Calculated properties

[DFT-r2SCAN] Zn2TiO4 (zinc titanium oxide) (C2/m): compression modulus = 81 GPa [lab value: Zn2TiO4 (alloy, Fd-3m): bulk modulus 162 GPa (synchrotron XRD in a diamond-anvil cell)]
[DFT-r2SCAN] BaCu2Ga5 intermetallic (Immm): compression modulus = 67 GPa
[DFT-r2SCAN] Ba3Lu2O6 (I4/mmm): compression modulus = 97 GPa
[DFT-r2SCAN] Ba8Au3 intermetallic (R-3): compression modulus = 13 GPa
[DFT-r2SCAN] CoIr5 intermetallic (Amm2): compression modulus = 341 GPa
[DFT-r2SCAN] defect chalcopyrite CdGa2S4 (I-4): compression modulus = 44 GPa
[r²SCAN+rVV10] BaPdTe (barium palladium telluride) (I41md): compression modulus = 59 GPa
[DFT-r2SCAN] Ti3WIr2 intermetallic (Cmmm): compression modulus = 233 GPa
[DFT-r2SCAN] Y3AgIn5 intermetallic (P-62m): compression modulus = 68 GPa
[DFT-r2SCAN] Nb2W8Mo intermetallic (C2/m): compression modulus = 286 GPa
[DFT-r2SCAN] Y2Pd4ZnAl3 intermetallic (P-4m2): compression modulus = 101 GPa
[DFT-r2SCAN] K2Be3SiAs4 (C222): compression modulus = 41 GPa